r²SCAN run on tetragonal MnCaAsH [P4/nmm, No. 129] finished: DOS effective mass of electrons mde = 1.76 m0, m*e along the lightest axis = 1.16 m0, effective electron mass mn* in the direction of largest mass = 1.20 m0, interband spacing to the next-higher band at the electron band edge = 0.00 eV, hole density-of-states effective mass = 0.96 m0, mh* along the lightest direction = 0.40 m0
PBEsol, from the optical spectrum run on PbIn2Zr2O4 [P-3m1], wavelength: 633, thickness: 10 finished: ħω_p (Drude) = 6.02 eV
a learned potential, at 300 K with vibrations, on a structure that the potential relaxed and DFT didn't run on tetragonal TlHo₂Ge₂ [P4/mbm, No. 127] finished: volume at 300 K from a machine-learned potential including vibrational effects = 22.87 Å^3/atom
HSE run on NaSm(CO3)2 [R-3] (remark: 4f levels left out) finished: computed VBM–CBM gap = 6.40 eV
r2SCAN+rVV10 run on 1T-NiTe2 [P-3m1] finished: spin polarization P of the electric current (P < 0 for minority spin) = 0.0 %, square root of the Fermi-surface average of v_F² = 6.34 10⁵ m/s, min. plasma freq. over all directions = 4.83 eV, bulk resistivity times mean free path, ρ0λ = 14.0 10⁻¹⁶ Ω m², best-axis resistivity scaling figure of merit ρ0 × λ = 13.6 10⁻¹⁶ Ω m², ρ × λ (worst-case axis) = 14.2 10⁻¹⁶ Ω m²
r2SCAN+rVV10 run on BiScBr6 [R-3] finished: DOS effective mass of electrons mde = 1.70 m0, m*e along the lightest axis = 0.56 m0, effective electron mass mn* in the direction of largest mass = 0.89 m0, interband spacing to the next-higher band at the electron band edge = 0.37 eV, hole density-of-states effective mass = 6.13 m0, mh* along the lightest direction = 1.52 m0
a learned potential, Reuss's bound at 300 K, on a structure that the potential relaxed and DFT didn't run on orthorhombic SnNbTa [Cmcm, No. 63] finished: MLIP-predicted bulk modulus (Reuss average) at 300 K = 166.1 GPa
r²SCAN run on hexagonal AlBaSi [P6̄m2, No. 187] finished: intrinsic resistivity at 300 K = 73.3 micro-ohm cm
r²SCAN run on orthorhombic MgCaGe [Pnma, No. 62] finished: atomic volume = 23.1 Å^3/atom
r²SCAN run on monoclinic Nb₅Se₂S₂ [C2/m, No. 12] finished: density = 7.03 g/cm^3, decomposition energy ΔEd (compound minus competing phases) = 8 meV/atom, E_coh = 5.71 eV atom⁻¹, DOS(EF) = 0.52 per eV per atom
PBEsol, harmonic run on orthorhombic ScGe [Cmcm, No. 63], element: Ge finished: PBEsol frequency of the lowest zone-center optical mode (imaginary given as negative) = 116 cm-1, highest Γ-point phonon frequency without LO-TO splitting (PBEsol) = 269 cm-1, lowest phonon frequency at cell-doubling q-points (PBEsol, negative if imaginary) = 62 cm-1, most negative imaginary-mode wavenumber calculated with the PBEsol functional (0 if none) = 0 cm-1, PBEsol highest phonon frequency ω_max = 278 cm-1, mean vibrational frequency calculated with the PBEsol functional = 189 cm-1
optB86b-vdW run on cubic SnCs₂I₆ [Fm3̄m, No. 225] finished: atomic volume = 43.4 Å^3/atom; vs experiment: volume = 43.67 Å³/atom (293 K, diffraction)
r2SCAN, from the Fermi surface run on monoclinic Ir₂NbB₂ [Cc, No. 9] finished: directionally averaged Drude plasma energy = 2.45 eV
HSE run on CuAlSbI [Pmm2] finished: net spin moment = 0.00 μ_B/atom
r2SCAN, of the electrons alone run on rhombohedral MoK₃O₃F₃ [R3, No. 146] finished: optical refractive index = 1.546, linear birefringence = 0.070
a calculation of effective masses (r2SCAN on HSE06+D3's structure, without spin-orbit coupling) run on monoclinic In₂ZnSe₄ [P2₁/m, No. 11] finished: average effective mass of holes = 0.88 m0, DOS effective mass of electrons mde = 0.13 m0, m*e along the lightest axis = 0.13 m0, effective electron mass mn* in the direction of largest mass = 0.14 m0, interband spacing to the next-higher band at the electron band edge = 0.60 eV, hole density-of-states effective mass = 2.71 m0
r²SCAN run on monoclinic V₃LaO₉ [P2₁/m, No. 11] finished: ΔEf = -2.84 eV atom⁻¹
r²SCAN run on tetragonal Au₂BaSb₂ [P4/nmm, No. 129] finished: spin polarization P of the electric current (P < 0 for minority spin) = 0.0 %, min. plasma freq. over all directions = 2.57 eV, largest plasma energy ħω_p along any direction = 4.83 eV, bulk resistivity times mean free path, ρ0λ = 19.8 10⁻¹⁶ Ω m², best-axis resistivity scaling figure of merit ρ0 × λ = 15.4 10⁻¹⁶ Ω m², ρ × λ (worst-case axis) = 45.5 10⁻¹⁶ Ω m²
Boltzmann equation in PET-MAD, on a structure that the potential relaxed and DFT didn't run on tetragonal VCu₂LiS₄ [P4̄2m, No. 111], temperature: 300 finished: mean phonon thermal conductivity κph at 300 K from the Peierls-Boltzmann equation with a learned interatomic potential = 5.32 W/(m·K), MLIP-BTE lattice thermal conductivity κL in the best-conducting direction at 300 K = 6.99 W/(m·K), MLIP-BTE phonon thermal conductivity at 300 K, minimised over all directions = 1.96 W/(m·K), κL,max/κL,min at 300 K (MLIP, BTE) = 3.57, mean relative phonon linewidth at 300 K (BTE, machine-learning potential) = 2.2 %, four-phonon scattering fraction for heat-carrying phonons at 300 K (BTE, MLIP) = 17 %
HSE run on hexagonal BaLiP [P6₃/mmc, No. 194] finished: computed minimum direct band gap = 1.68 eV
rev-vdW-DF2 run on orthorhombic TaI₂Br₃ [Pmmn, No. 59] finished: ΔEf = -0.66 eV atom⁻¹
r2SCAN+rVV10 run on orthorhombic K₂GeP₂ [Ibam, No. 72] finished: atomic volume = 27.9 Å^3/atom
optB86b-vdW run on triclinic SnI₂Cl₆ [P1̄, No. 2] finished: density = 3.52 g/cm^3, decomposition energy ΔEd (compound minus competing phases) = 40 meV/atom
DD-r2SCANH with spin-orbit coupling run on Cs2MgH4 [Pnma] finished: Eg^dir − Eg (DD-r2SCANH) = 0.05 eV
HSE run on ZnScGaO4 [R3m] finished: computed minimum direct band gap = 4.25 eV
r²SCAN run on tetragonal MgLiPO₄ [I4̄, No. 82] finished: net spin moment = 0.00 μ_B/atom
r²SCAN run on Th3P4-type La₃S₄ finished: net spin moment = 0.00 μ_B/atom
GGA-PBEsol run on Li2Mo3Ir15 [Cmmm] finished: density = 19.03 g/cm^3, DOS(EF) = 0.66 per eV per atom
r2SCAN+rVV10 run on tetragonal ThOSe [P4/nmm, No. 129] finished: ΔEf = -3.27 eV atom⁻¹
r²SCAN run on hexagonal PdRhSi [P6̄2m, No. 189] finished: solar absorptance of a flat surface = 42 %, plasmonic figure of merit −ε′/ε″ at 633 nm = 0.13, reflectance (633 nm) = 53 %, T_vis (daylight, 10 nm thick film) = 29 %, reflectivity difference ΔR between polarisations at λ = 633 nm = 4 points, avg. imaginary dielectric constant from band-to-band transitions (800–2500 nm) = 34.6
r²SCAN run on ScNbO3F2 [Pc] finished: ΔEf = -3.51 eV atom⁻¹
r²SCAN run on rhombohedral AcYSe₂ [R3m, No. 160] finished: solar absorptance of a flat surface = 49 %, plasmonic figure of merit −ε′/ε″ at 633 nm = 0.85, reflectance (633 nm) = 55 %, T_vis (10 nm film) = 68 %